First-principles data

Compound; Method; Atomic volume [Å³ per atom]; expt.
zircon ScVO4; LDA; 11; volume 11.79 Å³/atom (296 K, diffraction)